compound  symmetry  system  functional  cell volume per atom [Å^3/atom]  experimental value
lanthanum copper silver germanide La2CuAgGe2  P-6m2  -  MACE-MPA-0 (machine-learned potential)  23.6  -
ordered Ta0.5Nb0.5PtAu4  C2/m  -  SG4  16.6  -
intermetallic CaRuNiGa2  I-4m2  -  r2SCAN+rVV10  17.2  -
SrSbNO2  Ima2  -  PET-OMAD-S (machine-learned potential)  13.2  -
CaTe  P63/mmc  -  PET-OMAD-S (machine-learned potential)  38.6  CaTe (Fm-3m): volume 31.93 Å³/atom (diffraction)
WTi3C2As2  P3m1  -  PET-OMat-S (machine-learned potential)  13.3  -
intermetallic Ni2CuAl3  Cmmm  -  DFT (r2SCAN)  12.1  -
MgNiO2  Pmmm  -3% uniaxial strain along [001]  PET-OMat-S (machine-learned potential)  9.4  -
intermetallic Ag7In  Fm-3m  -  vdW-DF-C09  17.2  -
calcium iridium aluminum silicide CaIrAl4Si2  P4/mmm  -  r2SCAN+SOC  17.9  -
ScAgF4  P4/mmm  -  WC  12.5  -
hafnium molybdenum titanium nitride HfMoTi2N4  Pmmm  -  DFT-PBEsol  10.0  -